* HfWO5 (I4mm, tetragonal): CHGNet 0.3.0 (machine-learned potential) volume 19.5 Å^3/atom
* K2S (Fm-3m): GGA-PBE volume 34.6 Å^3/atom [experiment: volume 33.65 Å³/atom (diffraction)]
* lanthanum ferrite (LaFeO3) (Pnma, orthorhombic), +2.25% biaxial strain in the (010) plane: GGA-PBEsol volume 11.5 Å^3/atom [experiment: unstrained LaFeO3 (Pnma): volume 12.11 Å³/atom (diffraction)]
* Li2TaNbO6 (P4/m, tetragonal): GGA-PBEsol volume 11.3 Å^3/atom
* Ti2CSe2 (I4/mmm), at 6 GPa: PBE+D3(BJ) volume 16.4 Å^3/atom
* ordered CdSe0.25Te0.75 (Cm, monoclinic): AM05 volume 32.7 Å^3/atom
* HgZnSSe (R3m, rhombohedral), at 2 GPa: GGA-PBEsol volume 23.1 Å^3/atom
* CoNi2Si6 (P-3m1, trigonal): rVV10 volume 13.4 Å^3/atom
* ZrSi7C8 (P3m1): GFN1-xTB (tight binding) volume 12.0 Å^3/atom
* ordered Zr0.5Ti0.5Si (Pmc2_1, orthorhombic): MACE-MPA-0 (machine-learned potential) volume 16.4 Å^3/atom
* MnCoB2 (Pmn21), -0.8% uniaxial strain along [100]: MACE-MPA-0 (machine-learned potential) volume 7.7 Å^3/atom
* Ca2AuAs (Fm-3m): GGA-PBEsol volume 22.8 Å^3/atom
* Tl3I2Br (P-6m2, hexagonal): LDA volume 37.3 Å^3/atom
* TaVO5 (I4mm): GGA-PBEsol volume 17.0 Å^3/atom [experiment: TaVO5 (Pnma): volume 16.19 Å³/atom (diffraction)]
* DyCeFe2Si2 (P4mm, tetragonal), +1% biaxial strain in the (001) plane: GGA-PBEsol volume 17.4 Å^3/atom
* rhombohedral tungsten disulfide: rev-vdW-DF2 volume 18.0 Å^3/atom [experiment: volume 17.74 Å³/atom (diffraction)]
* B20 nickel monosilicide, -1.6% biaxial strain in the (001) plane: LDA volume 10.8 Å^3/atom [experiment: unstrained NiSi (Pnma): volume 12.15 Å³/atom (diffraction)]
* ScCu3In2O6 (C2/m, monoclinic), -0.8% biaxial strain in the (001) plane: GGA-PBEsol volume 13.2 Å^3/atom
* dicobalt arsenide (Co2As) (P4/nmm, tetragonal): PET-OMat-S (machine-learned potential) volume 12.3 Å^3/atom [experiment: Co2As (P-62m): volume 12.40 Å³/atom (diffraction)]
* tungsten triselenide (WSe3) (P6/mmm, hexagonal): PBE+D3(BJ) volume 32.0 Å^3/atom
* C15 ZrZn2 (Fd-3m, cubic): r²SCAN volume 16.5 Å^3/atom [experiment: volume 16.86 Å³/atom (diffraction)]
* Pb2HfNbO6 (P4/mmm, tetragonal): SevenNet-0 (machine-learned potential) volume 14.2 Å^3/atom
* ordered Si0.5Sn0.5 (Fm-3m, cubic): PET-OMAD-S (machine-learned potential) volume 21.7 Å^3/atom
* LaYNb2O8 (C2, monoclinic): GGA-PBEsol volume 12.8 Å^3/atom
* ScMnCo (Imma): GGA-PBEsol (remark: not the ground state) volume 13.2 Å^3/atom
* Cs2AlGaS4 (C2, monoclinic), -1.2% biaxial strain in the (001) plane: r²SCAN volume 30.8 Å^3/atom
* TiMo2NbO8 (Cmm2, orthorhombic): GGA-PBE volume 11.3 Å^3/atom
* CrNbO4 (I-4m2): PET-OMat-S (machine-learned potential) volume 12.6 Å^3/atom
* 2H-LiNbS2 (P6_3/mmc, hexagonal), -2.4% uniaxial strain along [11-20]: GGA-PBEsol volume 15.2 Å^3/atom [experiment: unstrained LiNbS2 (P63/mmc): volume 15.49 Å³/atom (diffraction)]
* LuNi2Si2 (I4/mmm, tetragonal): GGA-PBEsol volume 14.1 Å^3/atom
* Si2CO6 (C2, monoclinic): MACE-MPA-0+D3(BJ) (machine-learned potential) volume 10.5 Å^3/atom
* PtNiAl3 (P3m1, trigonal), at 4 GPa: LDA volume 14.1 Å^3/atom